ZnTi2Hf in P4/mmm, No. 123 / PBEsol (remark: without LO-TO splitting) / highest phonon wavenumber at q = 0 (without LO–TO splitting): 244 cm⁻¹
B4PAs2Sb in R3m, No. 160, (11-20) biaxial strain, ε = +0.5% / GFN1-xTB (tight binding) (remark: without LO-TO splitting) / highest phonon wavenumber at q = 0 (without LO–TO splitting): 758 cm⁻¹
AlLaSeS in Pm, No. 6 / HISS (remark: without LO-TO splitting) / highest phonon wavenumber at q = 0 (without LO–TO splitting): 342 cm⁻¹
Ti3As4 in I-43d / PBEsol (remark: without LO-TO splitting) / highest phonon wavenumber at q = 0 (without LO–TO splitting): 255 cm⁻¹
kesterite SnZnAg2Te4, (001) plane strained biaxially by +2.25%, remaining dimensions unchanged / LDA (remark: without LO-TO splitting) / highest phonon wavenumber at q = 0 (without LO–TO splitting): 170 cm⁻¹
AgPtTi2 in P4/mmm, No. 123 / EAM (force field) (remark: without LO-TO splitting) / highest phonon wavenumber at q = 0 (without LO–TO splitting): 264 cm⁻¹
Ag2MgHgF6 in R3, on the lattice of Na2MgHgF6 / r²SCAN (remark: without LO-TO splitting) / highest phonon wavenumber at q = 0 (without LO–TO splitting): 520 cm⁻¹
MgCu2SiSe2Te2 in C2, No. 5 / r²SCAN (remark: without LO-TO splitting) / highest phonon wavenumber at q = 0 (without LO–TO splitting): 383 cm⁻¹
ZnCu2Br4 in P-42m, No. 111, at 1.5 GPa / PET-OMAD-S (machine-learned potential) (remark: without LO-TO splitting) / highest phonon wavenumber at q = 0 (without LO–TO splitting): 216 cm⁻¹
calcium metatantalate in P4/mmm, No. 123, at the lattice parameters of SrTa2O6 / PBEsol (remark: without LO-TO splitting) / highest phonon wavenumber at q = 0 (without LO–TO splitting): 875 cm⁻¹
YGe3 in Cmcm, No. 63, ε_[010] = +2%, uniaxial / PBEsol (remark: without LO-TO splitting) / highest phonon wavenumber at q = 0 (without LO–TO splitting): 245 cm⁻¹
Y4CNO2 in I4/mmm, No. 139 / MACE-MPA-0 (machine-learned potential) (remark: without LO-TO splitting) / highest phonon wavenumber at q = 0 (without LO–TO splitting): 455 cm⁻¹
Co4Ni in Immm, +2.4% biaxial strain in the (100) plane / r²SCAN (remark: without LO-TO splitting) / highest phonon wavenumber at q = 0 (without LO–TO splitting): 238 cm⁻¹
chalcopyrite magnesium germanium diphosphide, ε_[001] = +0.8%, uniaxial / r2SCAN+D3(BJ) (remark: without LO-TO splitting) / highest phonon wavenumber at q = 0 (without LO–TO splitting): 397 cm⁻¹
MAX-phase GaV2C, ε_[11-20] = +1.2%, uniaxial / r²SCAN (remark: without LO-TO splitting) / highest phonon wavenumber at q = 0 (without LO–TO splitting): 701 cm⁻¹
PbRhNb in F-43m, No. 216 / HSE06 (remark: without LO-TO splitting) / highest phonon wavenumber at q = 0 (without LO–TO splitting): 212 cm⁻¹
baddeleyite-type titanium(IV) oxide / r2SCAN+D3(BJ) (remark: without LO-TO splitting) / highest phonon wavenumber at q = 0 (without LO–TO splitting): 803 cm⁻¹ [experimental value: TiO2 (rutile, P42/mnm): highest zone-centre phonon 826 cm⁻¹ (Raman)]
GaNaSTe in P-3m1, No. 164, at the lattice parameters of InGaSTe / rVV10 (remark: without LO-TO splitting) / highest phonon wavenumber at q = 0 (without LO–TO splitting): 235 cm⁻¹
InY2CaN in P4/mmm, No. 123 / HSE06 (remark: without LO-TO splitting) / highest phonon wavenumber at q = 0 (without LO–TO splitting): 404 cm⁻¹
ScSb3Se6 in R3m, No. 160 / r2SCAN+D3(BJ) (remark: without LO-TO splitting) / highest phonon wavenumber at q = 0 (without LO–TO splitting): 270 cm⁻¹
Zr2VCN2 in Cm / PET-OMat-S (machine-learned potential) (remark: without LO-TO splitting) / highest phonon wavenumber at q = 0 (without LO–TO splitting): 605 cm⁻¹
Cu2AgAsTe4 in I-42m, No. 121, (001) biaxial strain, ε = -0.8% / PET-OMAD-S (machine-learned potential) (remark: without LO-TO splitting) / highest phonon wavenumber at q = 0 (without LO–TO splitting): 198 cm⁻¹
Ni2TaSi2 in I4/mmm, No. 139, at the lattice parameters of HfNi2Si2 / HSEsol (remark: without LO-TO splitting) / highest phonon wavenumber at q = 0 (without LO–TO splitting): 534 cm⁻¹
Al2C in P63/mmc, No. 194 / r²SCAN (remark: without LO-TO splitting) / highest phonon wavenumber at q = 0 (without LO–TO splitting): 679 cm⁻¹
barium yttrium oxide in Cmcm, No. 63, at the lattice parameters of BaLa2O4 / r²SCAN (remark: without LO-TO splitting) / highest phonon wavenumber at q = 0 (without LO–TO splitting): 477 cm⁻¹
CdZn5S4Se2 in P3m1 / Stillinger-Weber (force field) (remark: without LO-TO splitting) / highest phonon wavenumber at q = 0 (without LO–TO splitting): 458 cm⁻¹
Pt2CdCu in P4/mmm / MACE-MPA-0 (machine-learned potential) (remark: without LO-TO splitting) / highest phonon wavenumber at q = 0 (without LO–TO splitting): 197 cm⁻¹
LaHBrI in R3m, No. 160 / LDA (remark: without LO-TO splitting) / highest phonon wavenumber at q = 0 (without LO–TO splitting): 1011 cm⁻¹
Ga4InMgSe8 in F-43m, No. 216 / PBEsol (remark: without LO-TO splitting) / highest phonon wavenumber at q = 0 (without LO–TO splitting): 277 cm⁻¹
CsMgSbBr6 in P312 / LDA (remark: without LO-TO splitting) / highest phonon wavenumber at q = 0 (without LO–TO splitting): 261 cm⁻¹
Au3RbSe2 in P-3m1, No. 164 / PBEsol (remark: without LO-TO splitting) / highest phonon wavenumber at q = 0 (without LO–TO splitting): 247 cm⁻¹
L12 Ni3Pt, (110) plane strained biaxially by +2%, remaining dimensions unchanged / MEAM (force field) (remark: without LO-TO splitting) / highest phonon wavenumber at q = 0 (without LO–TO splitting): 256 cm⁻¹